GW (G0W0@r2SCAN) predicts that perovskite LaYO3 has a calculated Eg (direct) of 6.93 eV, a calculated band gap in the presence of spin-orbit coupling of 6.92 eV and a calculated direct gap Eg,dir with spin-orbit coupling included of 6.93 eV.
GW (G0W0@r2SCAN) predicts that Ag2CdGeS4 (space group Pna21) has a calculated Eg (direct) of 2.27 eV, a calculated band gap in the presence of spin-orbit coupling of 2.24 eV and a calculated direct gap Eg,dir with spin-orbit coupling included of 2.24 eV. Experiment gives it an optical gap of 2.32 eV (at an unstated temperature, by diffuse reflectance spectroscopy) and a band gap of 2.32 eV (orthorhombic, Pna2_1).
G0W0@HSE06 gives jeppeite (K2Ti6O13) (space group C2/m) (on the r2SCAN structure) a calculated Eg (direct) of 5.07 eV. When K2Ti6O13 (C2/m) is measured, the band gap is 3.5 eV (powder).
GW (G0W0@HSE06) predicts that Ag2HgGeTe4 (space group I-4) has a calculated Eg (direct) of 0.76 eV.
GW (G0W0@r2SCAN) predicts that wurtzite-stannite Cu2ZnSiSe4 has a calculated Eg (direct) of 1.77 eV, a calculated band gap in the presence of spin-orbit coupling of 1.75 eV and a calculated direct gap Eg,dir with spin-orbit coupling included of 1.75 eV. In the lab, Cu2ZnSiSe4 (Pmn21) shows a smallest direct gap of 2.35 eV (wurtz-stannite, 300 K) and a band gap of 2.15 eV (wurtz-stannite, indirect, E perpendicular to c, extrapolated to 0 K).
GW (G0W0@r2SCAN) gives LaCuW2O8 (space group P-1) a calculated Eg (direct) of 2.76 eV, a calculated band gap in the presence of spin-orbit coupling of 2.68 eV and a calculated direct gap Eg,dir with spin-orbit coupling included of 2.70 eV.
G0W0@PBE gives perovskite HoCoO3 (on the r2SCAN+U structure) (remark: 4f levels left out) a calculated Eg (direct) of 0.87 eV.
GW (G0W0@r2SCAN) gives wurtzite-stannite Cu2MgSiSe4 a calculated Eg (direct) of 2.25 eV, a calculated band gap in the presence of spin-orbit coupling of 2.24 eV and a calculated direct gap Eg,dir with spin-orbit coupling included of 2.24 eV.
HSE06 gives Y5Re2O12 (space group C2/m) a calculated Eg (direct) of 0.78 eV.
G0W0@PBE predicts that pyrochlore Y2Ti2O7 (on the r2SCAN structure) has a calculated Eg (direct) of 4.63 eV.
GW (G0W0@r2SCAN) predicts that 3R-CuAlO2 has a calculated Eg (direct) of 3.92 eV, a Z factor at the valence band edge of 0.69, a quasi-particle pole strength at the conduction band bottom of 0.74, a calculated band gap in the presence of spin-orbit coupling of 3.41 eV and a calculated direct gap Eg,dir with spin-orbit coupling included of 3.91 eV.
G0W0@PBE gives spinel ZnCo2O4 (on the r2SCAN+U structure) a calculated Eg (direct) of 1.77 eV. Experimentally, ZnCo2O4 (Fd-3m) has a band gap of 1.3 eV (film, x-ray photoemission and absorption with optical spectroscopy).
GW (G0W0@r2SCAN) predicts that Cu3TaTeS3 (space group R3m) has a calculated Eg (direct) of 3.17 eV, a calculated band gap in the presence of spin-orbit coupling of 2.57 eV and a calculated direct gap Eg,dir with spin-orbit coupling included of 3.15 eV.
GW (G0W0@r2SCAN) predicts that Ba2Lu2O5 (space group Ima2) has a calculated Eg (direct) of 4.40 eV, a quasi-particle pole strength at the conduction band bottom of 0.84, a calculated band gap in the presence of spin-orbit coupling of 4.27 eV and a calculated direct gap Eg,dir with spin-orbit coupling included of 4.28 eV.
GW (G0W0@r2SCAN) gives stannite Cu2BeSnS4 a calculated Eg (direct) of 1.10 eV, a calculated band gap in the presence of spin-orbit coupling of 1.09 eV and a calculated direct gap Eg,dir with spin-orbit coupling included of 1.09 eV.
evGW0 predicts that chalcopyrite AgInTe2 (on the r2SCAN+rVV10 structure) has a calculated Eg (direct) of 1.20 eV. When it is measured, the smallest direct gap is 1.12 eV (300 K, absorption).
G0W0@HSE06 predicts that CuNb3O8 (space group P21/c) (on the r2SCAN structure) has a calculated Eg (direct) of 1.75 eV. In experiments on it, the smallest direct gap is 1.45 eV (powder, optical absorption edge).
r2SCAN+rVV10 gives Sr6Bi2P (space group P21/c) a calculated Eg (direct) of 0.27 eV and a calculated band gap in the presence of spin-orbit coupling of 0.25 eV.
HSE06 predicts that Ba5NbN4F2 (space group Amm2) has a calculated Eg (direct) of 1.17 eV.
r2SCAN+rVV10 predicts that CsK2O (space group P-1) has a calculated Eg (direct) of 0.53 eV.
GW (G0W0@r2SCAN) gives Ti2Ni2GaSb (space group I-42d) a calculated Eg (direct) of 0.70 eV, a calculated band gap in the presence of spin-orbit coupling of 0.69 eV and a calculated direct gap Eg,dir with spin-orbit coupling included of 0.69 eV.
HSE06 gives AgTcO4F (space group P-1) a calculated Eg (direct) of 1.90 eV.
GW (G0W0@r2SCAN) predicts that Cu3VO4 (space group I-42m) has a calculated Eg (direct) of 1.25 eV, a calculated band gap in the presence of spin-orbit coupling of 1.10 eV and a calculated direct gap Eg,dir with spin-orbit coupling included of 1.24 eV. Experimentally, it has an optical gap of 1.17 eV (roughly, at an unstated temperature, by diffuse reflectance, on a powder).
HSE06 gives Fr2Fe2Cl7 (space group Cm) a calculated Eg (direct) of 1.98 eV.
GW (G0W0@r2SCAN) gives beta-Ag2MoO4 a calculated Eg (direct) of 3.92 eV, a calculated band gap in the presence of spin-orbit coupling of 3.84 eV and a calculated direct gap Eg,dir with spin-orbit coupling included of 3.84 eV. Experiment gives it an optical gap of 3.38 eV (the highest of five samples, the lowest being 3.30 eV, at an unstated temperature, by diffuse reflectance, on a powder).
GW (G0W0@HSE06) gives stannite Cu2CdGeSe4 (space group I-42m) a calculated Eg (direct) of 1.12 eV, a calculated band gap in the presence of spin-orbit coupling of 1.07 eV and a calculated direct gap Eg,dir with spin-orbit coupling included of 1.07 eV. In experiments on it, the band gap is 1.14 eV (powder, external quantum efficiency edge) and the band gap is 1.29 eV (300 K).
GW (G0W0@r2SCAN) predicts that Cu2GaAlSe2S2 (space group C2) has a calculated Eg (direct) of 2.23 eV, a calculated band gap in the presence of spin-orbit coupling of 2.22 eV and a calculated direct gap Eg,dir with spin-orbit coupling included of 2.22 eV.
G0W0@HSE06 gives YVO4 (space group I41/amd) (on the r2SCAN structure) a calculated Eg (direct) of 5.30 eV. Experiment gives YVO4 (I41/amd) a band gap of 3.8 eV (zircon, single crystal, optical absorption and reflectance).
G0W0@r2SCAN predicts that Cu2ZnGeSe4 (space group I-4) (on the r2SCAN structure) has a calculated Eg (direct) of 0.91 eV. Measurements on it find a band gap of 1.38 eV (powder, diffuse reflectance).
GW (G0W0@r2SCAN) predicts that Cu2Al2TeSe3 (space group C2) has a calculated Eg (direct) of 2.25 eV, a calculated band gap in the presence of spin-orbit coupling of 2.21 eV and a calculated direct gap Eg,dir with spin-orbit coupling included of 2.21 eV.
GW (G0W0@r2SCAN) gives La2CuSbS5 (space group Ima2) a calculated Eg (direct) of 2.51 eV, a Z factor at the valence band edge of 0.73, a quasi-particle pole strength at the conduction band bottom of 0.78, a calculated band gap in the presence of spin-orbit coupling of 2.38 eV and a calculated direct gap Eg,dir with spin-orbit coupling included of 2.44 eV. In experiments on La2CuSbS5 (Ima2), the band gap is 2.06 eV.
HSE06 predicts that FeI2 (space group C2/m) has a calculated Eg (direct) of 3.12 eV and a calculated band gap in the presence of spin-orbit coupling of 2.78 eV.